Cs2BaP2O7 (P21/c): calculated and measured properties

Volume: expt.: 18.54 Å³/atom (296 K, diffraction) | calculated: r2SCAN 18.77 Å³/atom; r2SCAN+rVV10 18.28 Å³/atom